crystal, symmetry, case, theory, result, expt.
orthorhombic Au2AgCuLi4O4, "Fmm2, orthorhombic", -, PBEsol, density 7.194 g/cm³; mean distance to the nearest neighbour 1.952 Å; lattice constant a 3.846 Å; lattice constant b 12.57 Å; lattice constant c 12.54 Å; mean distance from Ag to its 2 nearest neighbours 2.070 Å, -
MnP-type SnPd, -, -, PBEsol, density of states within about 0.2 eV of the Fermi level 0.233 states/eV per atom, -
Cd3In2SnO8, Cm, -, LDA, mean distance from In to its 5 nearest neighbours 2.082 Å, -
monoclinic SnGeSi4N8, "Pm, monoclinic", -, PBEsol, shear modulus (Hill average) 80.40 GPa; Young's modulus (Hill average) 211.4 GPa, -
MgNiO2, R-3m, "(11-20) surface, 4.5 Å film", PBE, electron affinity 3.82 eV, -
monoclinic Cd3SSeTe, "Cm, monoclinic", "(010)-oriented surface, 4.4 Å film", PBE, electron affinity 3.72 eV, -
GaAl3N4, P3m1, "(11-20) surface, 6.3 Å film", PBE0@PBE, calculated smallest direct gap 4.494 eV, "Al0.75Ga0.25N (alloy, wurtzite, P63mc): band gap = 5.25 eV (film, 300 K, deep-UV photoluminescence)"
cubic Ga2RhRu, "Fm-3m, cubic", "(110)-oriented surface, 4.2 Å film", PBE, calculated band gap 0.00 eV, -
cubic Ta, "Im-3m, cubic", "(001)-oriented surface, 16.4 Å film", PBE, work function 3.84 eV, "work function = 4.15 eV (single crystal, (001) face)"
ZrCoBi, F-43m, -, PBEsol, calculated band gap 1.00 eV, -
triclinic Sb2WO6, "P-1, triclinic", "chlorine dopant on an oxygen site (site 12 of 12), 1 in 24", HSE06, calculated widest gap near the Fermi level 1.121 eV; calculated gap between filled and empty levels 0.000 eV, "Sb2WO6 (P-1): band gap = 2.38 eV (nanostructure, UV-vis absorption edge of a suspension)"
orthorhombic Ta2O5, "Pbam, orthorhombic", "neutral oxygen vacancy defect (site 3 of 3), 28-atom cell", PBE0@PBE, calculated widest gap near the Fermi level 2.966 eV; calculated gap between filled and empty levels 2.800 eV, Ta2O5 (phase not stated): band gap = 4.0 eV (n-type)